First-principles data

At the r²SCAN level, ZrCr5P3 [P21/m] shows a volume of 13 Å³ per atom. In the lab, ZrCr5P3 (P21/m) shows a volume of 13.13 Å³/atom (293 K, diffraction).
At the r²SCAN level, Sc24Al40O95Te [P1] shows a net moment of 0.0 μB per atom.
At the r2SCAN+rVV10 level, Ca6Zn23 [Fm-3m] shows a shear modulus of 44 GPa and a Young's modulus of 108 GPa.
According to r²SCAN, the (201) surface of Ti8ON3 [C2/m] has a work function of 4.0 eV.
According to r²SCAN, the (211) surface of Ti3B2 [P4/mbm] has a work function of 3.8 eV.
At the the study of adsorption in HSE06 (starting from r2SCAN+rVV10's structures) level, the (112) surface of MgZnS2 [P-4m2] shows an adsorption energy of O by HSE06 of 1.62 eV, an adsorption energy of S by HSE06 of 0.76 eV and an adsorption energy of O less that of S by HSE06 of 0.85 eV.
According to r²SCAN, Eu4Sb2O [I4/mmm] has a largest atomic moment of 6.83 μB, a magnetisation of 1.63 T, a size of the spin polarisation at Fermi level of 100 % and a lead of parallel spins over the best other order of 5 meV per magnetic atom.
According to r²SCAN, SnIrS [P21/c] has a shear modulus of 89 GPa and a Young's modulus of 221 GPa.
According to r²SCAN, HfZr4O [C2/c] has an energy of formation of -1.0 eV per atom.
According to HSE, Ca3In2Cl8 [C2/m] has a calculated band gap of 4.7 eV.
At the r²SCAN level, Zr2Zn2Al [Fdd2] shows a density of 6.29 g/cm³, an energy above competing phases of 50 meV/atom, a cohesive energy of 3.98 eV/atom and a states at Fermi level of 0.73 per eV per atom.
At the r2SCAN+rVV10 level, rock-salt calcium telluride [Fm-3m] shows a bulk modulus of 42 GPa. When it is measured, the bulk modulus is 42 GPa (NaCl type, mean cation polyhedral modulus, equals crystal's by symmetry).
At the the study of adsorption in HSE06 (starting from r2SCAN+rVV10's structures) level, a (001) slab of hafnium germanate (HfGeO4) [I41/a] shows an adsorption energy of H by HSE06 of 0.75 eV.
At the r²SCAN level, chalcopyrite zinc tin arsenide [I-42d] shows a net moment of 0.0 μB per atom.
At the r²SCAN level, hcp magnesium shows a shear modulus of 22 GPa and a Young's modulus of 55 GPa. Experimentally, it has a shear modulus of 17.4 GPa (hcp) and a Young's modulus of 44.8 GPa (cast).
At the r²SCAN level, a (0001) slab of Ca3SnTe4 [R-3m] shows a surface energy of 0.3 J/m².
At the r2SCAN+rVV10 level, a (11-1) slab of strontium tellurate (SrTeO4) [P21/c] shows a surface energy of 0.8 J/m².
At the r2SCAN+rVV10 level, the (0001) surface of HfTi3 [P63/mmc] shows a surface energy of 2.3 J/m².
At the r²SCAN level, interstitial H in TaV5C4 [C2/m] shows a binding energy of one added H atom of 0.66 eV, a volume that one added H atom takes up of 0.7 Å³ and a change of the cell's net moment with one H atom added of 0.00 μB.
According to HSE, Zn2SiSe4 [I-4] has a calculated least direct gap of 2.77 eV, a calculated band gap with spin-orbit coupling of 2.63 eV, a density of 4.78 g/cm³ and an energy above competing phases of 38 meV/atom.
According to HSE, Cu2ZnGeTeS3 [P1] has a calculated band gap of 1.5 eV.
According to r²SCAN, interstitial He in Pd13B2 [P-1] has a binding energy of one added He atom of -3.05 eV, a volume that one added He atom takes up of 9.2 Å³ and a change of the cell's net moment with one He atom added of 0.00 μB.
According to r2SCAN+rVV10, MgGe2Se4 [R3m] has an energy of formation of -0.5 eV per atom.
At the r2SCANh level, Be8Cd8Si16BiAs31 [P1] shows an energy of formation of -0.2 eV per atom.
According to r²SCAN, a (100) slab of BaZrTe3 [Pnma] (remark: perhaps lowered by a distortion) has a surface energy of 0.4 J/m².
At the r2SCAN+U level, TbMnO4 [I41/amd] shows a bulk modulus of 139 GPa.
According to r²SCAN, NaPaO3 [Pm-3m] has an energy of formation of -3.2 eV per atom.
According to r²SCAN, SrCa4Au2O8 [I4/mmm] has a net moment of 0.0 μB per atom.
According to r²SCAN, LiVOF4 [P-1] has a net moment of 0.0 μB per atom.
According to HSE, ZnGa2GeO6 [R3] has a calculated least direct gap of 4.40 eV.
At the HSE level, BiTeO4 [Cc] shows a calculated least direct gap of 3.97 eV and a calculated band gap with spin-orbit coupling of 3.67 eV.
According to r2SCAN+rVV10, a (10-1) slab of NaGeSbO5 [C2/c] has a surface energy of 1.5 J/m².